Compound	Symmetry	System	Functional	Remark	Highest-frequency Γ mode without LO–TO splitting [cm-1]	experiment
Hf3NbC4	R-3m, rhombohedral	-	MACE-MPA-0 (machine-learned potential)	without LO-TO splitting	695	-
KLaNBr	R3m, rhombohedral	under biaxial strain of +0.8% in the (11-20) plane	GGA-PBEsol	without LO-TO splitting	369	-
AuZr2	I4/mmm	-	r²SCAN	without LO-TO splitting	217	-
zinc-blende ZnSe	F-43m	+1.5% biaxial strain in the (001) plane	GGA-PBEsol	without LO-TO splitting	207	unstrained ZnSe (zinc blende, F-43m): highest zone-centre phonon = 205 cm⁻¹ (powder, 300 K, Raman scattering)
MgSiN2	R3m	-	DFT-LDA	without LO-TO splitting	1061	MgSiN2 (wurtzite-derived orthorhombic, Pna21): highest zone-centre phonon = 1026 cm⁻¹ (powder, Raman)
β-Si3N4	P63/m, hexagonal	-3% strain along [1-100], no Poisson relaxation	GGA-PBE	without LO-TO splitting	1061	unstrained Si3N4 (P63/m): highest zone-centre phonon = 1047 cm⁻¹ (Raman)
Hf3S4Se2	P-3m1, trigonal	under biaxial strain of -1% in the (0001) plane	PBE+D3(BJ)	without LO-TO splitting	332	-
GaS	R-3m, rhombohedral	-	PET-MAD-S 1.6+D3(BJ) (machine-learned potential)	without LO-TO splitting	361	GaS (3R rhombohedral R-3m): highest zone-centre phonon = 362 cm⁻¹ (film, Raman)
Si	Ia-3	+2% biaxial strain in the (001) plane	EDIP (force field)	without LO-TO splitting	563	unstrained Si (diamond, Fd-3m): highest zone-centre phonon = 520.2 cm⁻¹ (single crystal, 298 K, Raman scattering)
ScBiTi2O6	P4/mmm, tetragonal	-	PET-OMat-S (machine-learned potential)	without LO-TO splitting	742	-
SrCaHfNbO6	I-4, tetragonal	-	MACE-MPA-0 (machine-learned potential)	without LO-TO splitting	708	-
ordered Si0.5Ge0.25Sn0.25	P-4m2, tetragonal	under biaxial strain of -1.2% in the (001) plane	PET-OMat-S (machine-learned potential)	without LO-TO splitting	369	-
B1 LaAs	-	+1% [111] uniaxial strain	PET-OMAD-S (machine-learned potential)	without LO-TO splitting	114	-
Al4PAs2Sb	Cm	-	PET-MAD-S 1.6+D3(BJ) (machine-learned potential)	without LO-TO splitting	413	-
LiRuZn2	Fm-3m, cubic	-	GGA-PBE	without LO-TO splitting	387	-
PbTiO2Te	P4/mmm, tetragonal	-	SevenNet-0 (machine-learned potential)	without LO-TO splitting	314	-